Simulation summary

compound & space group & case & method & volume [Å³ per atom] & measured \\
\hline
TiTaAlC & P-3m1 & ordered P-3m1 structure with 17% unlike-atom pairs & DFT-PBEsol & 14 & - \\
LiVF4 & I41md & - & SevenNet-l3i5 (machine-learned potential) & 12 & - \\
Y2ScAlO6 & P4/mmm & - & MACE-MPA-0 (machine-learned potential) & 12 & - \\
ordered Rb0.5K0.5Cl & P4/mmm & uniaxial strain ε = +1% along [100] & DFT-PBE & 35 & - \\
NaYBi6 & P4/mmm & uniaxial strain ε = +2.25% along [001] & DFT (LDA) & 29 & - \\
Hf2TiRuN4 & Pmmm & under 4 GPa pressure & DFT-PBE & 11 & - \\
AgIn & P-6m2 & - & DFT-PBE & 21 & - \\
TaNb2N3 & Cm & uniaxial strain ε = +0.75% along [010] & PET-MAD-S 1.6 (machine-learned potential) & 11 & - \\
NbVN2 & Cm & - & DFT-r2SCAN & 10 & - \\
NiFe & Fd-3m & - & DFT-PBEsol & 11 & NiFe (P4/mmm): volume = 11.49 Å³/atom (diffraction) \\
PbSbO3 & Pm-3m & - & SCAN & 14 & - \\
elemental silicon & R-3m & under 10 GPa pressure & LAK & 15 & Si (Fd-3m) at ambient pressure: volume = 20.02 Å³/atom (diffraction) \\